r²SCAN gives InAl2P2Sb (P3m1, trigonal) (+1.2% isotropic strain within the (0001) plane) a cell length a of 4.147 angstrom, a cell length c of 10.18 angstrom, a theoretical density of 3.859 g/cm³, an average nearest-neighbor distance ⟨d_NN⟩ of 2.488 angstrom, a shortest In nearest-neighbour distance of 2.549 angstrom and a longest center-to-vertex distance in the In coordination polyhedron of 2.706 angstrom.
r²SCAN gives Ca2AgAl7 (P4mm) a cell length a of 4.212 angstrom, a cell length c of 11.61 angstrom, a theoretical density of 3.038 g/cm³ and an average nearest-neighbor distance ⟨d_NN⟩ of 2.731 angstrom.
r2SCAN+D3(BJ) predicts that ZrPtSe2Te2 (P3m1) has a cell length a of 3.869 angstrom, a cell length c of 11.90 angstrom, a theoretical density of 7.527 g/cm³, an average nearest-neighbor distance ⟨d_NN⟩ of 2.678 angstrom, a shortest Se nearest-neighbour distance of 2.573 angstrom and a longest center-to-vertex distance in the Se coordination polyhedron of 2.694 angstrom.
When LaVO4 (I41/amd) is measured, a = 7.458, c = 6.542 Å (X-ray diffraction). r²SCAN gives tetragonal LaVO4 (I41/amd, tetragonal) a cell length a of 7.467 angstrom, a cell length c of 6.543 angstrom, a theoretical density of 4.621 g/cm³, an average nearest-neighbor distance ⟨d_NN⟩ of 1.838 angstrom, a shortest La nearest-neighbour distance of 2.474 angstrom and a longest center-to-vertex distance in the La coordination polyhedron of 2.553 angstrom.
r²SCAN predicts that BeCdGeS3O (P1) (-1% biaxial strain in the (010) plane) has a cell length a of 5.197 angstrom, a unit-cell edge length b of 5.573 angstrom, a cell length c of 5.724 angstrom, a theoretical density of 3.922 g/cm³, an average nearest-neighbor distance ⟨d_NN⟩ of 1.943 angstrom and a shortest Be nearest-neighbour distance of 1.570 angstrom.
HSE predicts that Pb4SnSTe4 (R-3m) (-1% biaxial strain in the (10-10) plane) has a cell length a of 4.524 angstrom, a cell length c of 54.64 angstrom, a theoretical density of 7.739 g/cm³, an average nearest-neighbor distance ⟨d_NN⟩ of 3.139 angstrom, a shortest S nearest-neighbour distance of 3.014 angstrom and a longest center-to-vertex distance in the S coordination polyhedron of 3.055 angstrom.
r²SCAN gives ordered BaScAs0.5P0.5 (Imma, orthorhombic) a cell length a of 6.093 angstrom, a unit-cell edge length b of 6.096 angstrom, a cell length c of 21.40 angstrom, a theoretical density of 3.932 g/cm³ and an average nearest-neighbor distance ⟨d_NN⟩ of 2.934 angstrom.
r²SCAN predicts that In2Ga2PSb3 (P3m1) (+0.8% uniaxial strain along [0001]) has a cell length a of 4.354 angstrom, a cell length c of 14.58 angstrom, a theoretical density of 5.311 g/cm³, an average nearest-neighbor distance ⟨d_NN⟩ of 2.658 angstrom, a shortest In nearest-neighbour distance of 2.573 angstrom and a longest center-to-vertex distance in the In coordination polyhedron of 2.817 angstrom.
As measured, unstrained As2Se3 (amorphous) has a density of 4.58 g/cm³ (298 K). HSE06+D3 gives As2Se3 (R-3m, rhombohedral) (+2.4% isotropic strain within the (0001) plane) a cell length a of 3.832 angstrom, a cell length c of 27.53 angstrom, a theoretical density of 5.502 g/cm³, an average nearest-neighbor distance ⟨d_NN⟩ of 2.658 angstrom, a shortest Se nearest-neighbour distance of 2.623 angstrom and a longest center-to-vertex distance in the Se coordination polyhedron of 2.797 angstrom.
r²SCAN gives Ni5GaAs (nickel gallium arsenide) (P4/mmm, tetragonal) a cell length a of 3.628 angstrom, a cell length c of 6.329 angstrom, a theoretical density of 8.732 g/cm³ and an average nearest-neighbor distance ⟨d_NN⟩ of 2.371 angstrom.
HSE gives CuHg2BS4 (I-4, tetragonal) a cell length a of 5.459 angstrom, a cell length c of 10.37 angstrom, a theoretical density of 6.489 g/cm³, an average nearest-neighbor distance ⟨d_NN⟩ of 2.145 angstrom and a mean separation ⟨d⟩ between mercury and its 4 closest neighbors of 2.568 angstrom.
Measurements on unstrained ZrGeO4 (scheelite, I41/a) find a = 4.871, c = 10.57 Å. r²SCAN predicts that ZrGeO4 (I41/a, tetragonal) (+3% isotropic strain within the (001) plane) has a cell length a of 5.019 angstrom, a cell length c of 10.33 angstrom, a theoretical density of 5.815 g/cm³, an average nearest-neighbor distance ⟨d_NN⟩ of 1.861 angstrom, a shortest Ge nearest-neighbour distance of 1.792 angstrom and a longest center-to-vertex distance in the Ge coordination polyhedron of 1.792 angstrom.
r²SCAN gives the Y-Au-Ag-In compound YAuAgIn (F-43m, cubic) a cell length a of 6.943 angstrom, a theoretical density of 10.09 g/cm³ and an average nearest-neighbor distance ⟨d_NN⟩ of 3.006 angstrom.
r²SCAN gives the Sc-Mo compound ScMo5 (C2/m, monoclinic) (-1.5% isotropic strain within the (001) plane) a cell length a of 10.00 angstrom, a unit-cell edge length b of 3.130 angstrom, a cell length c of 6.415 angstrom, a theoretical density of 9.108 g/cm³, an average nearest-neighbor distance ⟨d_NN⟩ of 2.691 angstrom and a shortest Mo nearest-neighbour distance of 2.640 angstrom.
r²SCAN gives CaSiTeO6 (P-6c2, hexagonal) a cell length a of 4.909 angstrom, a cell length c of 10.28 angstrom, a theoretical density of 4.518 g/cm³, an average nearest-neighbor distance ⟨d_NN⟩ of 1.878 angstrom, a shortest Te nearest-neighbour distance of 1.921 angstrom and a longest center-to-vertex distance in the Te coordination polyhedron of 1.921 angstrom.
r²SCAN gives Sc4In3N7 (R3m) (-4.5% uniaxial strain along [0001]) a cell length a of 3.272 angstrom, a cell length c of 52.53 angstrom, a theoretical density of 6.365 g/cm³, an average nearest-neighbor distance ⟨d_NN⟩ of 2.254 angstrom, a shortest Sc nearest-neighbour distance of 2.229 angstrom and a longest center-to-vertex distance in the Sc coordination polyhedron of 2.259 angstrom.
HSE predicts that NaLiCdO2 (sodium lithium cadmium oxide) (C2/m, monoclinic) (+2.25% isotropic strain within the (001) plane) has a cell length a of 11.83 angstrom, a unit-cell edge length b of 3.470 angstrom, a cell length c of 6.638 angstrom, a theoretical density of 4.314 g/cm³, an average nearest-neighbor distance ⟨d_NN⟩ of 2.060 angstrom and a shortest Cd nearest-neighbour distance of 2.128 angstrom.
r²SCAN gives SrLi2GeS2Se2 (C2, monoclinic) a cell length a of 10.38 angstrom, a unit-cell edge length b of 6.729 angstrom, a cell length c of 6.731 angstrom, a theoretical density of 3.625 g/cm³, an average nearest-neighbor distance ⟨d_NN⟩ of 2.426 angstrom and an interaxial angle β in the conventional cell of 129.5 °.
GGA-PBEsol gives GaTaO4 (gallium tantalum oxide) (Cmmm, orthorhombic) a cell length a of 6.487 angstrom, a unit-cell edge length b of 6.697 angstrom, a cell length c of 3.022 angstrom, a theoretical density of 7.961 g/cm³ and an average nearest-neighbor distance ⟨d_NN⟩ of 1.979 angstrom.
r²SCAN gives the Ru-Co-Al compound RuCoAl2 (Cmmm, orthorhombic) a cell length a of 5.793 angstrom, a unit-cell edge length b of 11.62 angstrom, a cell length c of 2.938 angstrom, a theoretical density of 7.189 g/cm³ and an average nearest-neighbor distance ⟨d_NN⟩ of 2.497 angstrom.
r²SCAN gives Li2LaAlO4 (lithium lanthanum aluminum oxide) (I-42m, tetragonal) (+0.8% isotropic strain within the (110) plane) a cell length a of 5.198 angstrom, a cell length c of 6.713 angstrom, a theoretical density of 4.464 g/cm³, an average nearest-neighbor distance ⟨d_NN⟩ of 1.909 angstrom, a shortest La nearest-neighbour distance of 2.421 angstrom and a longest center-to-vertex distance in the La coordination polyhedron of 2.792 angstrom.
Experimentally, AgTlSe (Pnma) has a = 7.476, b = 4.638, c = 8.69 Å (on the paper's own axes). Experimentally, unstrained AgTlSe (TiNiSi type, Pnma) has a density of 8.93 g/cm³ (X-ray diffraction). HSE gives AgTlSe (Pnma) (-1.6% biaxial strain in the (010) plane) a cell length a of 8.327 angstrom, a unit-cell edge length b of 4.746 angstrom, a cell length c of 7.502 angstrom, a theoretical density of 8.765 g/cm³, an average nearest-neighbor distance ⟨d_NN⟩ of 2.861 angstrom and a shortest Ag nearest-neighbour distance of 2.668 angstrom.
GGA-PBEsol predicts that YScAlN3 (yttrium scandium aluminum nitride) (P3m1, trigonal) (ε_[0001] = -2%, uniaxial) has a cell length a of 3.194 angstrom, a cell length c of 7.550 angstrom, a theoretical density of 5.052 g/cm³, an average nearest-neighbor distance ⟨d_NN⟩ of 2.203 angstrom, a shortest N nearest-neighbour distance of 2.136 angstrom and a longest center-to-vertex distance in the N coordination polyhedron of 2.330 angstrom.
r²SCAN predicts that the Nb-Pt-Ni compound Nb2PtNi (I4/mmm, tetragonal) has a cell length a of 3.881 angstrom, a cell length c of 8.054 angstrom, a theoretical density of 12.04 g/cm³ and an average nearest-neighbor distance ⟨d_NN⟩ of 2.744 angstrom.